First-principles data

bixbyite indium(III) oxide (space group Ia-3), Zr–Ge complex (ZrIn–GeIn) by DFT-HSE06 => binding energy (positive if they attract) (Fermi level at the host's own trapped hole's level) -0.29 eV, binding energy (positive if they attract) (Fermi level at mid-gap) -0.29 eV, binding energy (positive if they attract) (Fermi level at the conduction band's bottom) -0.29 eV, binding energy (positive if they attract) (between neutral defects) -0.29 eV
In2TeO6 (space group P321), neutral O vacancy, site 6g at 0.09 0.21 0.22, O-rich by DFT-r2SCAN => formation energy 3.19 eV
two-layer pseudowollastonite (calcium metasilicate), neutral missing Si atom (VSi), lattice site 4e, (x, y, z) = (0, 0.84, 0.25), at the Si-rich chemical potential by DFT-r2SCAN => unrelaxed formation energy 15.47 eV, change of net moment 2 μB
LaP7 (space group P21/c), (010) surface, ending in P over P, P and La by DFT-r2SCAN => filled surface states above valence top 0.25 eV, tensile surface stress averaged over directions 0.6 N/m
CuPt-ordered InAs0.5P0.5 (space group R3m), substitutional C on the As site (CAs), growth conditions giving the lowest defect formation energy by r2SCAN+rVV10 with HSE06 band edges => formation energy with Fermi level in mid gap 2.47 eV
tetragonal zinc tin phosphide (space group P-4m2), (110)-oriented surface, terminated by a half layer of P over ZnSn, from the bulk band edges by DFT-r2SCAN => ionization energy 5.43 eV; vs expt.: ZnSnP2 (I-42d): ionisation energy 5.2 eV
HfGe2O6 (space group C2/c), (100) surface, ending in O over Ge, O and O by DFT-r2SCAN => filled surface states above valence top 0.37 eV, tensile surface stress averaged over directions -0.6 N/m
triclinic NaCuZr2F11 (space group P-1), (010)-oriented surface, terminated by F over NaF and F, from the bulk band edges by DFT-HSE06 => electron affinity 3.39 eV
HgGa4Sb4Te (space group R3m), Hg vacancy by DD-RSH-CAM => transition level above valence band (0/-1) 0.02 eV, transition level below conduction band (0/-1) 0.66 eV, transition level above valence band (-1/-2) 0.08 eV, transition level below conduction band (-1/-2) 0.60 eV
rhombohedral rhodium trifluoride (space group R-3c), missing F atom (VF) by DFT-HSE06 => transition level above valence band (+1/0) 0.89 eV, transition level below conduction band (+1/0) 2.25 eV, transition level above valence band (0/-1) 2.11 eV, transition level below conduction band (0/-1) 1.04 eV
tetragonal In2SnTe (space group I-42d), (101)-oriented surface, terminated by a half layer of In over Te, from the bulk band edges by DFT-HSE06 => electron affinity 4.59 eV
monoclinic Sb3O2S2 (space group C2/m) by r2SCAN+rVV10 => layer spacing in the crystal 5.71 Å, shortest contact between layers 3.33 Å
tetragonal ErRh2Si2 (space group I4/mmm), (101)-oriented surface, terminated by Rh over Si and, on the other side, terminated by Er over Rh by DFT-r2SCAN => mean surface energy 2.12 J/m², mean tensile surface stress averaged over directions 0.9 N/m
rock-salt tantalum mononitride, isolated Sb solute atom by DFT-r2SCAN (remark: it replaces Ta; with a chemical potential of -0.6 eV for the replaced atom) => heat of solution from its element 4.27 eV
β-gallium(III) oxide, C–Be complex (CO–BeGa) by DFT-r2SCAN (remark: Be_Ga–C_O(+5) has rearranged away from the named sites; Be_Ga–C_O(+5) may not be converged) => binding energy (positive if they attract) (Be_Ga(+1) + C_O(+4) → Be_Ga–C_O(+5)) 4.48 eV
monoclinic SrAg2GeF8 (space group P2/m), (101)-oriented surface, terminated by F over F, from the bulk band edges by DFT-HSE06 => ionization energy 7.47 eV